DFT-PBE predicts that orthorhombic ZnSnN2 [Pca21, no. 29] has a formation energy from the elements of 0.1 eV atom⁻¹.
GFN1-xTB (tight binding) predicts that β-Si3N4 (started as P63) has a mean atomic volume of 11 Å^3/atom. Experiment gives it a volume of 10.42 Å³/atom (diffraction).
DFT-PBEsol predicts that orthorhombic Sr2BiNbO6 [Pmm2, no. 25] (remark: doubtful) has a direction-averaged hole mass mh (harmonic mean) of 1.138 m0.
PET-OMat-S (machine-learned potential) gives tetragonal NiAl [P4/mmm, no. 123] (on the lattice of TiAl) a G_VRH of 21.86 GPa, a VRH-averaged elastic modulus E of 54.31 GPa, a c11 of 126.6 GPa, a c12 of 2.16 GPa, a c13 of 3.68 GPa and a c33 of 61.02 GPa. As measured, unstrained NiAl (Pm-3m) has a shear modulus of 71.5 GPa (polycrystal, 295 K). As measured, unstrained NiAl (Pm-3m) has a Young's modulus of 188 GPa (polycrystal, 298 K).